DFT results

GeSb$_{4}$Se$_{7}$ [P$\bar{3}$m1, trigonal], under an applied pressure of 4 GPa by vdW-DF3-opt2 => cell volume per atom 24.2 Å³/atom
Sr2Se3 [P-1] by PBEsol => cell volume per atom 29.0 Å³/atom
C40 MoSi$_{2}$, (10$\bar{1}$0) plane strained biaxially by +0.8% by HSE06 => cell volume per atom 13.3 Å³/atom [experiment: unstrained MoSi2 (I4/mmm): volume = 13.42 Å³/atom (diffraction)]
InScGe$_{2}$O$_{7}$ [C2/m, monoclinic], C2-type order, 67% pairs of dissimilar atoms by MACE-MPA-0 (machine-learned potential) => cell volume per atom 13.2 Å³/atom
Nb2Pt [P4/nmm] by SevenNet-l3i5 (machine-learned potential) => cell volume per atom 17.6 Å³/atom
cubic V$_{3}$Si, ε_[111] = +1.5%, uniaxial by PET-OMAD-S (machine-learned potential) => cell volume per atom 12.6 Å³/atom [experiment: unstrained V3Si (Pm-3n): volume = 13.15 Å³/atom (diffraction)]
PuTl$_{3}$ [Pm$\bar{3}$m, cubic] by PBEsol => cell volume per atom 25.7 Å³/atom
ScTaO4 [P1] by MACE-MPA-0+D3(BJ) (machine-learned potential) => cell volume per atom 11.8 Å³/atom